DFT results

## Nb6Co5Cu (Immm)
GGA-PBEsol results
mean atomic volume: 14.2 Å³ per atom

## PdN2F14 (I4/m), (001)-plane biaxial strain: +3%
rev-vdW-DF2 results
mean atomic volume: 13.3 Å³ per atom

## GeSn4S7Se3 (P3m1)
r²SCAN+rVV10 results
mean atomic volume: 23.3 Å³ per atom

## C10H10Cl2HgN6O2 (P-1), at 1.5 GPa
PET-OMAD-S+D3(BJ) (machine-learned potential) results
mean atomic volume: 9.7 Å³ per atom
lab value: C10H10Cl2HgN6O2 (P-1) at ambient pressure: volume = 11.54 Å³/atom (298 K, diffraction)

## cubic zinc dioxide, ε_[111] = -3%, uniaxial
PET-MAD-S 1.6+D3(BJ) (machine-learned potential) results
mean atomic volume: 9.5 Å³ per atom

## NiPdRb2H6 (P-3m1)
HSE06 results
mean atomic volume: 15.3 Å³ per atom

## Sc2Pd3Ag (P4mm), +2% biaxial strain in the (001) plane
r²SCAN results
mean atomic volume: 17.6 Å³ per atom

## rock-salt tantalum(IV) carbide
r²SCAN results
mean atomic volume: 11.1 Å³ per atom
lab value: volume = 11.04 Å³/atom (diffraction)

## VC (vanadium(IV) carbide) (P63/mmc), NiAs-type before relaxation
GFN1-xTB (tight binding) results
mean atomic volume: 8.9 Å³ per atom
lab value: VC (Fm-3m): volume = 9.14 Å³/atom (diffraction)

## Sn2Cr (P6222)
PET-OMat-S (machine-learned potential) results
mean atomic volume: 22.3 Å³ per atom
lab value: Sn2Cr (Fddd): volume = 19.68 Å³/atom (diffraction)

## Sc8AsP3Se4 (R-3m)
PET-OMAD-S (machine-learned potential) results
mean atomic volume: 19.1 Å³ per atom

## Ni5Mn3 (Cmmm)
GGA-PBEsol results
mean atomic volume: 11.3 Å³ per atom